| crystal | symmetry | case | experimental value | theory | remark | atomic volume [A^3/atom] |
|---|---|---|---|---|---|---|
| CaMgHg$_2$Al$_2$ | P$\bar{3}$m1 | - | - | r2SCAN | - | 21.8 |
| Ga$_2$AlN$_2$P | P3m1 | - | - | PBEsol | - | 13.7 |
| LaCuF$_4$ | P4/mmm | - | - | HSE06 | - | 14.9 |
| Pu | Fddd | +1.2% biaxial strain in the (010) plane | unstrained Pu (P21/m): volume 20.04 Å³/atom (diffraction) | HISS | doubtful: it relaxed to a cell whose proportions differ from the given one's by over 8% | 17.4 |
| Fe6PbSi | R-3m | - | - | WC | - | 12.3 |
| MgPb$_5$O$_6$ | P4mm | at 3 GPa | - | r²SCAN+rVV10 | - | 17.2 |
| LaBi2 | Cmcm | - | - | PBEsol | - | 30.8 |
| CdCuO2 | I-42d | - | - | PBEsol | - | 13.5 |
| Y$_3$Zn$_2$Ga | P$\bar{3}$m1 | +0.8% biaxial strain in the (0001) plane | - | HSEsol | - | 22.5 |
| HfTa$_2$AlC$_3$ | R3m | - | - | r2SCAN | - | 12.4 |
| MgCd$_2$Zn$_3$S$_6$ | P3m1 | P3m1 order with 14% unlike pairs | - | r2SCAN | - | 21.9 |
| NbRuGe | P$\bar{6}$m2 | - | - | WC | - | 15.3 |
| CaCl2-type PtO$_2$ | - | - | - | PBEsol | - | 10.7 |
| Au2Cu3NiGa2 | Amm2 | - | - | HSE12+SOC | - | 13.9 |
| VAlO$_3$ | P6$_3$/mmc | spins parallel | - | PBEsol | - | 9.6 |
| PbBrCl | Cmmm | - | - | PBEsol | - | 35.0 |
| MgBeZn$_2$Se$_4$ | I$\bar{4}$2m | - | - | BEEF-vdW | - | 23.0 |
| VSe | P63/mmc | +1.6% uniaxial strain along [1-100] | unstrained VSe (P63/mmc): volume 16.59 Å³/atom (diffraction) | SevenNet-l3i5 (machine-learned potential) | not the ground state | 17.9 |
| Pd$_4$Ag$_2$MgZn | P4/mmm | - | - | r2SCAN | - | 15.3 |
| Pb$_2$Cd$_2$SSe$_3$ | Cm | at 1.5 GPa | - | HSE06 | - | 24.8 |
| LaYGeN$_2$O$_2$ | P3m1 | - | - | r2SCAN | - | 17.0 |
| TiMoCo3Pt3 | P-4m2 | -2.25% biaxial strain in the (001) plane | - | PBEsol | - | 12.9 |
| BaAg$_2$AlS$_4$ | I$\bar{4}$2m | - | - | PET-MAD-S 1.6 (machine-learned potential) | - | 22.9 |
| C$_{18}$H$_{10}$F$_6$ | P$\bar{1}$ | - | volume 10.45 Å³/atom (183 K, diffraction) | rVV10 | - | 10.0 |